Br3In2K (Immm, #71)
functional: PBEsol
V/N: 35 Å^3/atom

AlAu3Zr2 (P4/mmm, #123)
functional: vdW-DF-cx
formation energy: -0.5 eV per atom

NSn (P-62m, #189)
functional: r²SCAN+rVV10
N(E) within ~0.2 eV of E_F: 0.136 states/eV per atom

Ba2Ge3Rh2Si3 (C2, #5), uniaxially strained by -2.25% along [001], zero transverse strain
functional: PET-OMAD-S (machine-learned potential)
remark: without LO-TO splitting
highest Γ-point phonon frequency: 356 cm-1

CdLi2Se2SiTe2 (Fmm2, #42)
functional: HSE06
remark: doubtful
average electron effective mass: 0.26 m_e

BaGa2O4 (P21)
functional: HSE06
theoretical band gap: 5.0 eV

Ag2Au3In (P-6m2, #187)
functional: PBEsol
lowest zone-centre optic mode frequency (negative when imaginary): 32.17 cm-1

InMg2SnSr (I4mm, #107)
functional: PET-OMAD-S (machine-learned potential)
V/N: 27 Å^3/atom

ordered Na1.25Li0.75S (Pm, #6)
functional: DSH
theoretical band gap: 4.8 eV

HfMoS3Te (P3m1, #156), (0001) in-plane biaxial strain of +0.8%
functional: r²SCAN+rVV10
cell length a: 3.473 Å
c lattice constant: 12.63 Å
calculated density: 6.271 g/cc
mean nearest-neighbour (NN) spacing: 2.544 Å
shortest S–X distance (X in the first shell): 2.451 Å
longest S bond length in the first coordination shell: 2.554 Å

KLuO2 (P63/mmc, #194), lattice fixed to that of KYO2
functional: PBE0
theoretical band gap: 5.8 eV

β-Ge2Mo, uniaxial strain ∥ [001]: +1.6%
functional: LDA
V/N: 15 Å^3/atom
experiment: unstrained Ge2Mo (Pnma): volume = 15.65 Å³/atom (diffraction)

Ga4MgO8Zn (F-43m, #216)
functional: r2SCAN
theoretical band gap: 3.5 eV
experiment: Zn0.5Mg0.5Ga2O4 (alloy, spinel, Fd-3m): optical gap = 4.75 eV (single crystal, optical absorption)

LiO4RbTe (I-4, #82)
functional: r2SCAN
remark: without LO-TO splitting
highest Γ-point phonon frequency: 804 cm-1

NbReS3Se (P3m1, #156)
functional: PBEsol
remark: doubtful: it includes the strain energy of another functional's geometry
formation energy: -0.7 eV per atom

C6Si5Ti (R3, #146)
functional: LDA
V/N: 11 Å^3/atom